Calculations on ordered Mg0.5Zn0.5O (space group Cmmm, No. 65) with GGA-PBE yield a calculated lowest direct band-gap energy E_dir of 2.145 eV. As measured, Mg0.5Zn0.5O (alloy, P63mc) has a band gap of 4.5 eV (film).